Simulation summary

* alpha-AlAgO₂: HSE calculated widest gap near the Fermi level 2.810 eV, calculated gap between filled and empty levels 2.810 eV; vs measured: optical gap 3.6 eV (powder, diffuse reflectance)
* cubic GaIr₇ [Fm3̄m, #225], Al incorporated on the Ga sublattice, 1 out of 4: r²SCAN density of states within about 0.4 eV of the Fermi level 0.769 states/eV per atom
* orthorhombic In₂ScN₃ [Immm, #71], (010) slab, d_slab = 7.0 Å: GGA-PBEsol surface energy 0.95 J/m²
* PuPt [Cmcm], neutral Pu-on-Pt antisite, 24-atom cell: GGA-PBEsol mean outward shift of the defect site's first shell of neighbours 0.109 Å, largest shift of a host atom 0.266 Å
* monoclinic ZnMgSi₂O₆ [C2/c, #15], (001) slab, d_slab = 5.0 Å: GGA-PBEsol electron affinity 3.09 eV
* Ta2WMoS8 [Imm2], P substituting for S (site 3 of 4), 1 in 16: r²SCAN+D3(BJ) density of states within about 0.4 eV of the Fermi level 0.318 states/eV per atom
* orthorhombic IrY₄Te₃ [Cmmm, #65], neutral vacant Y site (next to 1 Ir and 5 Te), 32-atom host supercell, chemical potentials taken from the elemental phases: r²SCAN formation energy 1.94 eV
* tetragonal CuCo₃ [P4/mmm, #123], (110) slab, d_slab = 3.5 Å: PBEsol+SOC magnetic moment 1.34 μB per atom